DFT results

ZrNbS₃Te (P3m1) | r²SCAN+D3(BJ) | cell volume per atom: 23 Å3/atom
PbCd₂S₂Te (I4̄m2) | DFT-PBEsol | cell volume per atom: 31 Å3/atom
CdThNAs (R3̄m) | PET-OMat-S (machine-learned potential) | cell volume per atom: 21 Å3/atom
H (P63/mmc), at 1 GPa | PET-MAD-S 1.6+D3(BJ) (machine-learned potential) | cell volume per atom: 9 Å3/atom
CuPd₂Fe (P4/mmm), +0.75% uniaxial strain along [001] | EAM (force field) | cell volume per atom: 13 Å3/atom
AlMgZr₈ (P4/m) | DFT-HSE06 | cell volume per atom: 22 Å3/atom
zincblende MgSe, -1.5% biaxial strain in the (001) plane | vdW-DF | cell volume per atom: 28 Å3/atom
rhombohedral BiBaO₃ (R3̄), +1.6% uniaxial strain along [0001] | DFT-HSE06 | cell volume per atom: 17 Å3/atom [measured: unstrained BiBaO3 (R-3): volume = 16.52 Å³/atom (diffraction)]